Calculated properties

UB4 in P4/mbm by HSE06+D3 (remark: in its own antiferromagnetic order) -> net moment 0.00 μB/atom
AuCu3-type uranium trialuminide by PBE (remark: in its own antiferromagnetic order) -> net moment 0.00 μB/atom
cubanite (CuFe2S3) in Pnma by optB86b-vdW (remark: in its own antiferromagnetic order) -> net moment 0.00 μB/atom
C15 HfMo₂ by rVV10 -> net moment 0.00 μB/atom
fcc nickel by RPBE -> net moment 0.66 μB/atom; vs measured: saturation moment per atom 0.6 μB (fcc)
rhodochrosite (manganous carbonate) in R3̄c by r2SCAN+rVV10 (remark: in its own antiferromagnetic order) -> net moment 0.00 μB/atom
half-Heusler niobium iron antimonide by rev-vdW-DF2 -> net moment 0.00 μB/atom
L21 AlCu₂Mn by PBE -> net moment 0.88 μB/atom; vs measured: saturation moment per atom 1.03 μB (Heusler, 0 K)
cubic perovskite europium titanium oxide by revPBE+D3 (remark: in its own antiferromagnetic order) -> net moment 0.00 μB/atom; vs measured: EuTiO3 (perovskite, slightly tetragonal at low temperature, I4/mcm): saturation moment per atom 1.346 μB (powder, SQUID magnetometry)
LiO₄Ti₂ spinel by r2SCAN+D4 -> net moment 0.08 μB/atom
EuWO4 in I41/a by r2SCAN+D4 -> net moment 1.17 μB/atom
AlB2-type chromium diboride in P6/mmm by SCAN (remark: in its own antiferromagnetic order) -> net moment 0.00 μB/atom